{"formula": "Sb2SeTe2", "sg": "Pm", "case": "sheet, 2 layers", "xc": "HSE06@PBE", "calculated band gap [eV]": 0.59, "experiment": "bulk Sb2SeTe2 (alloy, R-3m): band gap 0.24 eV (300 K, infrared transmission)"}
{"formula": "3R-MoSSe", "sg": "R3m", "case": "sheet, 3 layers", "xc": "MACE-MPA-0+D3(BJ) (machine-learned potential)", "cleavage energy [J/m²]": 0.58}
{"formula": "AlYO₃(112̄0) surface", "sg": "P3m1, #156", "case": "t_film = 5.0 Å", "xc": "DFT-LDA", "surface energy [J/m²]": 0.68}
{"formula": "In₂NP", "sg": "R3m, #160", "case": "neutral Hᵢ, supercell size: 28 atoms", "xc": "LAK", "density of states within about 0.4 eV of the Fermi level [states/eV per atom]": 0.071}